Calculated properties

- ordered ZnSe₀.₂S₀.₈ (P3m1), n-type conduction: r2SCAN + SOC thermopower at 600 K for a doping level of 1e+18 cm⁻³ -367 μV K⁻¹, thermopower at 600 K for a doping level of 1e+19 cm⁻³ -180 μV K⁻¹, thermopower at 600 K for a doping level of 1e+20 cm⁻³ -60 μV K⁻¹
- Y₆IrGe₂ (P6̄2m): DFT (r2SCAN) Vzz(Ir) 14.2 ×10²¹ V/m², η of the EFG at Ir 0.00, absolute value of eQV_zz/h at the iridium nucleus 280 MHz, frequency of the uppermost Ir NQR line 140 MHz
- Cu₂CdSiSe₂S₂ (C2), nitrogen at the selenium position (N_Se): hybrid DFT (HSE06) (remark: further charges may be stable) charge-state transition level (0/-) referenced to the VBM 0.32 eV, charge-state transition level (0/-) under the CBM 1.55 eV
- Ho₅Ir₃ (P6₃/mcm): DFT (r2SCAN) Vzz(Ir) -11.3 ×10²¹ V/m², η of the EFG at Ir 0.91, absolute value of eQV_zz/h at the iridium nucleus 223 MHz, frequency of the uppermost Ir NQR line 126 MHz
- NbIr (P2₁/m): DFT (r2SCAN) absolute value of eQV_zz/h at the iridium nucleus 152 MHz, frequency of the uppermost Ir NQR line 85.3 MHz
- BiRhTeO₆ (P3̄1c): GW (G0W0@r2SCAN) calculated minimum vertical gap between the valence and conduction bands 2.63 eV, calculated electronic band gap Eg with SOC included 2.36 eV, calculated Eg^dir (with SOC) 2.43 eV
- TaV₂Sb (Ama2): r2SCAN + SOC MCA constant 0.036 MJ/m³, magnetocrystalline anisotropy (MCA) 0.015 meV per magnetic atom
- AuAsSe (Pca2₁), 197Au nuclear gamma resonance (NGR) spectrum: r2SCAN+rVV10 quadrupole splitting ΔEQ of Au 2.59 mm/s, Vzz(Au) 24.3 ×10²¹ V/m², η of the EFG at Au 0.21
- paraelectric antimony sulfide iodide: revTPSS mean atomic volume 30 Å^3/atom; vs observed: volume 29.73 Å³/atom (diffraction)
- tetragonal TaAs(001) deposited on cubic RuGe(100): r2SCAN+rVV10 interface dipole -0.36 eV
- PbTi₃O₇ (P2₁/m), interstitial lead (Pbᵢ): r2SCAN with HSE06 band edges (remark: further charges may be stable) charge-state transition level (4+/2+) referenced to the VBM 1.08 eV, charge-state transition level (4+/2+) under the CBM 2.23 eV
- ZrN/InGaP₂(110) interface: r2SCAN with HSE06 band edges (remark: this method failed a lab check: a barrier's change between two contacts on one III–V crystal; this method failed a lab check: a barrier's change between two nitrides or other such compounds on Si or Ge) electron barrier height 0.68 eV, hole barrier height 1.06 eV
- manganese tetraboride (MnB₄) (Immm): r2SCAN + SOC MCA constant 0.027 MJ/m³, magnetocrystalline anisotropy (MCA) 0.0060 meV per magnetic atom
- Sc₆MnIr₅ (Cmmm): r2SCAN + SOC orbital contribution to the Mn magnetic moment with spins oriented along the a axis 0.018 μ_B, Mn orbital magnetic moment (spin quantization axis along b) 0.014 μ_B
- V₃MnRu₄ (Pmmm): r2SCAN + SOC orbital contribution to the Mn magnetic moment with spins oriented along the a axis 0.019 μ_B, local orbital moment on Mn for spin quantisation along the c axis 0.018 μ_B
- amorphous Al3O3N, interstitial Ag, mean over sites: hybrid DFT (HSE06) (remark: this method missed its lab check in oxides; a learned potential made the glass; only 1 of 6 sites gave a value) Et − EV, vertical transition +1 → +2 -0.77 eV, vertical charge transition level below the CBM, charge +1 to +2 5.53 eV